Simulation summary

scandium(III) telluride (Sc2Te3) (P-31c) by r2SCAN meta-GGA -> volume 30.6 Å³ per atom [measured: Sc2Te3 (Fddd): volume 29.41 Å³/atom (298 K, diffraction)]
CeCdZr3N6 (Cmc2_1) by r2SCAN meta-GGA -> volume 13.1 Å³ per atom